DFT results

DFT (PBE) run on LaBiSc2O6 (space group P3m1), at 7.5 GPa finished: electron effective mass = 0.75 m_e
DFT (PBEsol) run on β-Co finished: density of states within about 0.2 eV of the Fermi level = 1.142 states/eV per atom, mean Fermi velocity = 3.742 10⁵ m/s, spin polarisation near the Fermi level = -73.81 %, shear modulus (Hill average) = 113.9 GPa, Young's modulus (Hill average) = 294.5 GPa, elastic constant C12 = 192.9 GPa [experimental value: Young's modulus 199.7 GPa (β (fcc), 298 K), C12 160 GPa (298 K); Co (hcp, P63/mmc): shear modulus 75.8 GPa]
PBE+D3(BJ) run on Sn4Se3S5 (space group Cm), +2.25% biaxial strain in the (001) plane, other dimensions held finished: hole mass (harmonic mean over directions) = 0.598 m_e, energy relative to the unstrained cell = 10.23 meV/atom, mean in-plane stress, positive in tension = 2.977 GPa
LAK run on MnRh2Lu (space group Fm-3m) finished: magnetic moment = 1.11 μB/atom
optB88-vdW run on β-brass (CuZn) (space group Pm-3m) finished: density of states within about 0.2 eV of the Fermi level = 0.252 states/eV per atom, mean Fermi velocity = 13.69 10⁵ m/s, shear modulus (Hill average) = 26.53 GPa, Young's modulus (Hill average) = 73.69 GPa, elastic constant C11 = 114.6 GPa, elastic constant C12 = 108.3 GPa [experimental value: shear modulus 36.9 GPa (298 K, Hill average of single-crystal elastic constants, ultrasonic), C11 129.1 GPa (single crystal), C12 109.7 GPa (experiment); CuZn (bcc): Young's modulus 98.067 GPa (polycrystal)]
DFT (PBE) run on BN, two-dimensional structure, ε_biax = +2% in plane finished: lowest optical phonon at the zone centre (negative if imaginary) = 806.5 cm⁻¹
DFT (PBE) run on vanadium oxide (V₂O₅), two-dimensional structure finished: electron affinity = 6.68 eV
MACE-MPA-0+D3(BJ) (machine-learned potential) run on monoclinic magnesium zinc chloride (Mg₂ZnCl₆) (space group #12), biaxially strained by -1% in the (001) plane finished: volume = 21.3 Å³/atom
PBE0@PBE run on monoclinic ordered Ga₀.₅Al₀.₅Sb (space group #8), +1.6% uniaxial deformation along [001], cell otherwise fixed finished: calculated smallest direct gap = 1.537 eV
r2SCAN meta-GGA run on tetragonal strontium silver bismuth phosphide (SrAg₂BiP) (space group #107) finished: density of states within about 0.2 eV of the Fermi level = 0.463 states/eV per atom
WC run on HgZn4S3Se2 (space group Cm), -1% biaxial strain in the (0001) plane finished: volume = 21.7 Å³/atom
WC run on orthorhombic tungsten hafnium oxide (WHfO₄) (space group #65), +2.4% biaxial (001) strain at constant perpendicular cell length finished: density of states within about 0.2 eV of the Fermi level = 0.784 states/eV per atom